Calculated properties

Task: estimate the PBE result for Sn2NiCo (#123).
Answer: cell volume per atom 16 Å3/atom

Task: estimate the PBEsol+SOC result for Al2Hf4CN (#164) (biaxial ε∥ = +1.5%, (0001) plane).
Answer: computed Eg 0.0 eV

Task: estimate the MACE-MPA-0 (machine-learned potential) result for Pb2ZrSnO6 (Amm2).
Answer: softest optical mode frequency at q = 0 (negative if unstable) -65.47 cm-1

Q: What does BLYP give for an atomically thin sheet of BiGe2SbS5 (remark: doubtful: it includes the strain energy of another functional's geometry)?
A: The heat of formation is -0.2 eV atom⁻¹.

Q: What does PBE give for ordered Zr0.6Hf0.4O2 (#139) (pressurized to 1.5 GPa)?
A: The lattice constant a is 3.599 Å, the cell length c is 25.45 Å, the density ρ is 7.968 g/cm3, the mean nearest-neighbour distance is 2.200 Å and the mean bond length between the Hf site and its 8 nearest neighbours is 2.197 Å.

Task: estimate the PBE+D3+SOC result for tin disulfide (#122) (biaxial ε∥ = -3%, (100) plane).
Answer: computed Eg 1.7 eV
In the lab, unstrained SnS2 (hexagonal, P-3m1) shows a band gap of 2.3 eV.

Q: What does MACE-MPA-0 (machine-learned potential) give for Co3Rh3MoTi (#115) (remark: without LO-TO splitting)?
A: The highest-frequency Γ mode without LO–TO splitting is 233 cm-1.

Q: What does GFN1-xTB (tight binding) give for ordered Si2.5Sn0.5C2 (#160)?
A: The cell volume per atom is 14 Å3/atom.

Task: estimate the PET-OMAD-S (machine-learned potential) result for Nb5TaP6 (#25) (remark: without LO-TO splitting).
Answer: highest-frequency Γ mode without LO–TO splitting 388 cm-1

Task: estimate the rVV10 result for NaBiS2 (I41/amd) (+2% biaxial strain in the (001) plane).
Answer: computed direct band gap 0.988 eV
Experiment gives NaBiS2 (alloy, Fm-3m) a band gap of 1.4 eV (nanostructure, optical absorption).

Q: What does PBEsol give for an atomically thin sheet of PtSnS2Se2 (in-plane uniaxial ε = +1%, ⊥ shortest lattice translation)?
A: The me* is 0.46 m_e.

Task: estimate the PBE result for Zn2Mg2Se3Te (#8) (remark: without LO-TO splitting).
Answer: highest-frequency Γ mode without LO–TO splitting 289 cm-1